Ba₆ZrSe₅O₃ (space group Fmm2, no. 42); GGA-PBEsol; formation energy per atom -2.20 eV per atom
InGe2NbO8 (space group I-4m2); r²SCAN; formation energy per atom -2.07 eV per atom
Pt3Al (space group Pm-3m); OFR2; formation energy per atom -0.69 eV per atom; vs experiment: Pt3Al (P4/mbm): formation enthalpy -280 kJ/mol (quoted from the de Boer 1988 and Pretorius 1991 compilations)
ordered Al₀.₅In₀.₅S (space group R3̄m, no. 166); LDA (remark: doubtful: it includes the strain energy of another functional's geometry); formation energy per atom -0.85 eV per atom
Au₂CaGeSe₂Te₂ (space group C2, no. 5); GGA-PBEsol (remark: doubtful: the cells may differ in a second way, such as a distortion that only some of them made, so their differences needn't come from the stated change); formation energy per atom -0.44 eV per atom
B₇As₂Sb₅ (space group R3m, no. 160); r²SCAN; formation energy per atom 0.25 eV per atom
Cu₂CdSiSe₄ (space group I4̄2m, no. 121); PET-OMat-S+D3(BJ) (machine-learned potential); formation energy per atom -0.33 eV per atom
Au4CuSi (space group Cmmm); r²SCAN; formation energy per atom 0.06 eV per atom
Sr₂YS₃ (space group P3̄m1, no. 164); TPSS (remark: doubtful: it includes the strain energy of another functional's geometry); formation energy per atom -2.19 eV per atom
AlB₄N₅ (space group R3m, no. 160); GGA-PBEsol; formation energy per atom -1.16 eV per atom
La3Y3Li3Mg2Al (space group Imm2); MACE-MPA-0 (machine-learned potential); formation energy per atom -0.06 eV per atom
K₂SnCl₆ (space group P3̄m1, no. 164); LDA (remark: doubtful: it includes the strain energy of another functional's geometry); formation energy per atom -1.61 eV per atom; vs experiment: K2SnCl6 (Fm-3m): formation enthalpy -1518 kJ/mol, or -1.748 eV/atom (single crystal, 298 K)
ordered NaAgBr₁.₅I₀.₅ (space group P4/mmm, no. 123); r²SCAN; formation energy per atom -1.14 eV per atom
Sc₃Pt₂Ga (space group P4/mmm, no. 123); MS1; formation energy per atom -1.09 eV per atom
SrAg5Cd (space group I-4m2); SCAN (remark: doubtful: it includes the strain energy of another functional's geometry); formation energy per atom -0.18 eV per atom
Rb₂NaRhI₄Br₂ (space group C2/m, no. 12); r2SCAN+D3(BJ); formation energy per atom -1.40 eV per atom